Compound & Space group & System & Theory & Remark & Result & lab value \\
\hline
CsNaCdO$_2$ & C2/m, no. 12 & - & HSE06 & - & calculated direct band gap 2.554 eV & - \\
SrNiSi & P4/nmm & +1% biaxial strain in the (001) plane, other dimensions held & HSE06 & - & electronic density of states near the Fermi level (within about 0.2 eV) 0.545 states/eV per atom; strain-induced change in total energy 1.762 meV per atom; average in-plane stress (tensile positive) 0.700 GPa & - \\
GaAlN2 & P-4m2 & +1.6% biaxial strain in the (001) plane & PET-OMat-S (machine-learned potential) & - & volume 11.4 Å3/atom & - \\
HgAl2PbCl4 & C2/m & on the lattice of HgIn2PbCl4 & PBEsol & - & electronic density of states near the Fermi level (within about 0.2 eV) 0.175 states/eV per atom & - \\
NiCuAg$_2$ & C2/m, no. 12 & - & LDA & - & electronic density of states near the Fermi level (within about 0.4 eV) 0.691 states/eV per atom; max. atomic spin moment m$_s$ 0.000 μ_B & - \\
platinum monoboride (PtB) & P$\bar{3}$m1, no. 164 & - & r²SCAN & - & volume 11.6 Å3/atom & PtB (P63/mmc): volume = 9.91 Å³/atom (diffraction) \\
Rb2MgH4 & I4/mmm & - & r2SCAN+D4 & - & E$_{form}$ -0.36 eV per atom & - \\
CsCdTlCl$_6$ & P312, no. 149 & +0.75% biaxial strain parallel to (0001) & HSE06 & - & calculated energy gap 3.44 eV & - \\
Sc$_3$Au$_2$Zn & P4/mmm, no. 123 & - & PBEsol & - & E$_{form}$ -0.69 eV per atom & - \\
In$_2$AlAs$_2$Sb & P3m1, no. 156 & - & PBEsol & - & B$_0$ 54 GPa & - \\
hexagonal-diamond germanium & - & -1.2% biaxial strain parallel to (11$\bar{2}$0) & PBEsol & without LO-TO splitting & maximum zone-center phonon frequency (no LO-TO splitting) 294 cm⁻¹ & unstrained Ge (4-layer polytype, P63/mmc): highest zone-centre phonon = 299 cm⁻¹ (powder, Raman) \\
Cu3Au-type PtCu$_3$ & - & - & PBEsol & - & volume 12.3 Å3/atom & - \\
InAl$_2$GaP$_4$ & Pmm2, no. 25 & - & B1WC & - & volume 21.2 Å3/atom & - \\
Pb4MgS3Se2 & I4mm & - & PBEsol & without LO-TO splitting & maximum zone-center phonon frequency (no LO-TO splitting) 265 cm⁻¹ & - \\
Hf$_2$ZrSe$_6$ & Cm, no. 8 & - & r²SCAN & - & average distance from Se to its 3 nearest neighbors 2.672 Å & - \\
RhPt & P4/mmm, no. 123 & - & OFR2 & doubtful & ⟨v$_F$⟩ 3.923 10⁵ m/s & - \\
strontium carbonate (SrCO$_3$) & C2/m, no. 12 & - & SevenNet-0 (machine-learned potential) & - & E$_{form}$ -2.31 eV per atom & SrCO3 (Pnma): formation enthalpy = -1235 kJ/mol \\
Li2Sn2BrCl5 & P1 & - & AM05 & - & volume 25.0 Å3/atom & - \\
FrPtF$_6$ & R$\bar{3}$m, no. 166 & - & HSE03 & doubtful: the cell isn't fully relaxed; without LO-TO splitting & maximum zone-center phonon frequency (no LO-TO splitting) 653 cm⁻¹ & - \\
Heusler Co$_2$FeSi & - & [001] axis strained uniaxially by -2.4% & HSEsol & without LO-TO splitting & maximum zone-center phonon frequency (no LO-TO splitting) 349 cm⁻¹ & - \\
Sc2SbTe & R-3m & - & rSCAN & - & volume 25.6 Å3/atom & - \\
InGa$_2$AlP$_3$Sb & Cm, no. 8 & - & r2SCAN+D3(BJ) & - & hole effective mass (harmonic mean over directions) 0.235 m₀ & - \\
Cu$_2$ZnI$_4$ & I$\bar{4}$2m, no. 121 & [100] axis strained uniaxially by +1% & GW (G0W0 from r2SCAN) & - & calculated direct band gap 2.878 eV & Cu2ZnI4 (I-42m): band gap = 3.1 eV (film, optical absorption) \\
Co3Si2 & R-3m & - & r²SCAN & - & E$_{form}$ -0.26 eV per atom & - \\